A two-dimensional structure of In2Ga4Se3S3 was studied in DFT (PBEsol), where its calculated smallest direct gap equals 2.111 eV. NaCoO2 (space group P-3m1) was studied in GW (G₀W₀@PBEsol), where its calculated smallest direct gap equals 1.683 eV. Within HSE06@PBE, zinkosite (ZnSO4) (-1.6% [010] uniaxial strain) (remark: doubtful: the cell may not be fully relaxed) is found to have a calculated smallest direct gap of 6.268 eV. Within PBE+D3(BJ), LiAgCO3 (space group Cc) is found to have a calculated smallest direct gap of 2.546 eV. rhombohedral KNbS3 (space group R3m) was studied in DFT (PBEsol), where its calculated smallest direct gap equals 1.391 eV. orthorhombic ordered W0.5Mo0.5O3 (space group Pmm2) (-1.2% (001) biaxial strain) was studied in HSE06@PBE, where its calculated smallest direct gap equals 2.401 eV. tetragonal PbTiO3 (space group P4mm) (-2.4% biaxial strain in the (110) plane) was studied in vdW-DF-cx, where its calculated smallest direct gap equals 2.825 eV. A two-dimensional structure of WSSe (biaxially strained in plane by -1.6%) was studied in HSE06@PBE, where its calculated smallest direct gap equals 2.445 eV. Within hybrid DFT (HSE06), Zn5S3Se2 (space group I-4m2) is found to have a calculated smallest direct gap of 2.948 eV. Within PBE0, monoclinic In3BN4 (space group Pm) is found to have a calculated smallest direct gap of 1.789 eV. Within hybrid DFT (HSE06), rocksalt BN is found to have a calculated smallest direct gap of 7.312 eV. When BN (hexagonal (h-BN), P63/mmc) is measured, the smallest direct gap is 6.4 eV (film, 300 K, photocurrent spectroscopy). Within HSE06@PBE, monoclinic SnPtS4 (space group C2/m) (-1.5% (001) biaxial strain) is found to have a calculated smallest direct gap of 2.064 eV. orthorhombic ordered In0.5Ga0.5P0.5As0.5 (space group Pmn2_1) (+1% (001) biaxial strain) was studied in DFT (PBE), where its calculated smallest direct gap equals 0.159 eV. In2AlP2As (space group P3m1) was studied in GW (G₀W₀@PBE), where its calculated smallest direct gap equals 1.370 eV. Within WC, rhombohedral Zr3Ge3N8 (space group R3) is found to have a calculated smallest direct gap of 1.168 eV. Within GLLB-SC, monoclinic ordered Ge0.75Si0.25O2 (space group C2) (+2% [100] uniaxial strain) is found to have a calculated smallest direct gap of 6.548 eV.